Calculated properties

r2SCAN predicts that PbS2 in Fd-3m has an a of 10.82 angstrom, a density ρ of 5.683 g/cm^3, an avg. NN distance rNN of 2.686 angstrom and a mean S–neighbor distance (3 nearest neighbors) of 2.686 angstrom.

r2SCAN+D3(BJ) predicts that As4S3 in R-3m (at 1.5 GPa) has an a of 3.617 angstrom, a unit-cell edge length c of 37.47 angstrom, a density ρ of 4.644 g/cm^3, an avg. NN distance rNN of 2.507 angstrom and an average distance from the S site to its first coordination shell of 2.571 angstrom. As measured, As4S3 (dimorphite, Pnma) at ambient pressure has a density of 3.58 g/cm³.

r2SCAN+D3(BJ) predicts that 4H-SnS2 (-2.4% uniaxial strain along [11-20]) has an a of 3.652 angstrom, a unit-cell edge length c of 11.98 angstrom, a density ρ of 4.456 g/cm^3, an avg. NN distance rNN of 2.549 angstrom, a shortest S nearest-neighbour distance of 2.548 angstrom and a maximum first-shell bond length around sulfur of 2.582 angstrom. In the lab, unstrained SnS2 (4-layer polytype, P63mc) shows a = 3.647, c = 11.811 Å. In the lab, unstrained SnS2 (P-3m1) shows a density of 4.5 g/cm³ (288 to 298 K).

r2SCAN gives MgCu2SiSe4 in Pmn21 an a of 7.954 angstrom, a unit-cell edge length b of 6.782 angstrom, a unit-cell edge length c of 6.514 angstrom, a density ρ of 4.681 g/cm^3 and an avg. NN distance rNN of 2.357 angstrom. Experiment gives MgCu2SiSe4 (Pmn21) a = 7.953, b = 6.797, c = 6.507 Å (single crystal, 293 K, single-crystal X-ray diffraction, on the paper's own axes) and a density of 4.676 g/cm³ (orthorhombic, single crystal, calculated from X-ray cell).